Simulation summary

| Compound | Space group | System | measured | Method | Result |
|---|---|---|---|---|---|
| LaBe2Si2 | I4/mmm | - | - | linear response in PBEsol | electron-phonon coupling λ 0.59 |
| hexagonal LiPd | P$\bar{6}$m2, hexagonal | - | - | phonons alone in PBEsol, at 300 K | mean free path of electrons at 300 K 32.5 nm |
| triclinic HO$_7$P$_2$Tl$_5$ | P1, triclinic | - | - | G0W0 with spin-orbit coupling | calculated band gap 4.27 eV |
| tetragonal Cl$_5$CsSn$_2$ | I4/mcm, tetragonal | - | volume 30.91 Å³/atom (diffraction) | r²SCAN+rVV10 | volume 30.0 Å³/atom |
| orthorhombic BeCH$_4$Cl$_2$ | Ama2, orthorhombic | - | - | r²SCAN+D3 | energy of formation -0.78 eV/atom |
| trigonal Cs$_2$F$_6$LiRh | P$\bar{3}$m1, trigonal | - | - | r²SCAN+rVV10 | volume 16.6 Å³/atom |
| monoclinic Br$_6$In$_3$Li | P2$_1$/c, monoclinic | - | - | an independent-particle absorption spectrum (r²SCAN+rVV10, shifted to HSE06's gap) | electronic permittivity by independent particles 4.71; long-wave birefringence by independent particles 0.021; long-wave refractive index by independent particles 2.17; spread of the onset of absorption between polarisations 0.31 eV; calculated height of the onset of absorption above the band gap 0.39 eV |
| trigonal Cd$_5$Cl$_{10}$S$_4$Zr$_2$ | P$\bar{3}$m1, trigonal | - | - | HSE06+D3 | calculated band gap 2.07 eV |
| hexagonal AsLiSe$_3$Zn$_4$ | P6$_3$mc, hexagonal | - | - | HSE06+D3 | net moment 0.00 μB/atom |
| orthorhombic P$_2$Ru | Pnnm, orthorhombic | temperature: 300, grain: 50 | - | Boltzmann equation in PET-MAD, on a structure that the potential relaxed and DFT didn't | share of the lattice thermal conductivity that is tunnelling between modes at 300 K by the Boltzmann equation in a learned potential 0.0 %; share of the heat-carrying phonons' scattering that is by four-phonon collisions at 300 K by the Boltzmann equation in a learned potential 5 %; free path beyond which half of the heat is carried at 300 K by the Boltzmann equation in a learned potential 51.5 nm; mean lattice thermal conductivity in grains of 50 nm at 300 K by the Boltzmann equation in a learned potential 10.84 W/(m K) |
| tetragonal PPbPt$_3$ | P4mm, tetragonal | - | - | r2SCAN | density 14.88 g/cm³; cohesive energy 5.07 eV/atom; states at Fermi level 0.547 per eV per atom |
| monoclinic MoO$_4$Sc | C2/m, monoclinic | - | - | r2SCAN | net moment 0.00 μB/atom |
| trigonal Be$_2$CaLaSi$_2$ | P$\bar{3}$m1, trigonal | - | - | isotropic Eliashberg theory in PBEsol | superconducting temperature by isotropic Eliashberg theory 0.2 K |
| orthorhombic AlReSc | Imma, orthorhombic | - | - | PBEsol, Reuss's bound at 300 K | Reuss bulk modulus at 300 K by PBEsol 151.9 GPa |
| beta-HPd | - | - | - | a learned potential, harmonic, on a structure that the potential relaxed and DFT didn't | lowest optical phonon at Γ (negative if imaginary) by a learned potential 233 cm⁻¹; highest phonon at Γ without the LO shift by a learned potential 233 cm⁻¹; lowest phonon among the waves that double the cell (negative if imaginary) by a learned potential 88 cm⁻¹; most imaginary phonon (negative, or 0 if there is none) by a learned potential 0 cm⁻¹; top of the phonon spectrum by a learned potential 697 cm⁻¹; mean phonon frequency by a learned potential 240 cm⁻¹ |
| orthorhombic B$_2$MoU | Pnma, orthorhombic | - | - | r2SCAN | energy of formation -0.38 eV/atom |
| tetragonal KTe$_2$Tl | I4/mcm, tetragonal | - | - | r²SCAN+rVV10 | lowest optical vibration 32 cm⁻¹; highest vibration at Γ, with the longitudinal shift 153 cm⁻¹ |
| rhombohedral F$_6$MnNi | R$\bar{3}$, rhombohedral | - | saturation moment per atom 0.569 μB (LiSbF6 type, 4.2 K, magnetization vs 1/H) | r2SCAN | largest atomic moment 2.51 μB; magnetisation 0.64 T; lead of parallel spins over the best other order 1 meV per magnetic atom |
| CaNd3ON3 | P4/mmm | temperature: 600, doping: 20 | - | scattering in proportion to the density of states in r²SCAN with spin-orbit coupling | Seebeck coefficient with 10²⁰ electrons per cm³ at 600 K, with scattering in proportion to the density of states -27 μV/K; Seebeck coefficient with 10²⁰ holes per cm³ at 600 K, with scattering in proportion to the density of states 87 μV/K |
| rhombohedral CrKTe$_2$ | R$\bar{3}$m, rhombohedral | double counting: following, kelvin: 600 | - | PBEsol+DMFT at 600 K | magnetic ions' share of the states at the poorer edge of the gap by DMFT, taken as 0 if there is no gap or a wide band sets it 17 % |
| rhombohedral Ba$_3$Pd$_2$ | R3m, rhombohedral | - | - | linear response in PBEsol | electron-phonon coupling λ 0.14 |
| trigonal OsTaV | P3m1, trigonal | - | - | PBEsol | logarithmic mean energy of the phonons that couple 22.5 meV; product of λ and the phonons' mean square energy 159 meV² |
| Th3C2N | P-3m1 | - | - | r2SCAN | net moment 0.00 μB/atom |
| Hf2Ir2GeTe | P-4m2 | - | - | PBE | energy of formation -0.77 eV/atom |
| cubic H$_2$Ho | Fm$\bar{3}$m, cubic | - | density 8.04 g/cm³ (fluorite) | r2SCAN | density 8.17 g/cm³; energy above competing phases -27 meV/atom; states at Fermi level 0.20 per eV per atom |
| monoclinic Sc$_5$Te$_8$Tl | C2/m, monoclinic | - | - | r²SCAN+rVV10 | energy of formation -1.32 eV/atom |
| trigonal LaLiMo$_3$O$_8$ | P3m1, trigonal | - | - | LDA | volume 11.8 Å³/atom |
| orthorhombic O$_3$P$_2$S$_2$ | Pnn2, orthorhombic | gap: G0W0 | - | the Bethe-Salpeter equation (on r²SCAN's bands) | binding energy of the lowest singlet exciton by the Bethe-Salpeter equation 1.666 eV; separation of the lowest singlet from the first that isn't dark 45 meV; height of the lowest singlet exciton above the lowest triplet 673.3 meV |
| hexagonal B$_6$RhRu$_2$Tc | P$\bar{6}$m2, hexagonal | - | - | time-dependent LDA | main peak of electron energy loss by TDDFT 27.5 eV |
| tetragonal AlNaO$_2$ | I$\bar{4}$2d, tetragonal | - | AlNaO2 (Pna21): formation enthalpy -1133 kJ/mol (298 K) | r2SCAN | energy of formation -2.80 eV/atom |
| orthorhombic S$_2$SnZn | Pbcn, orthorhombic | - | - | r2SCAN | density 4.15 g/cm³; cohesive energy 3.35 eV/atom |
| rhombohedral Hf$_2$KO$_6$Sb | R3m, rhombohedral | - | - | r2SCAN | net moment 0.00 μB/atom |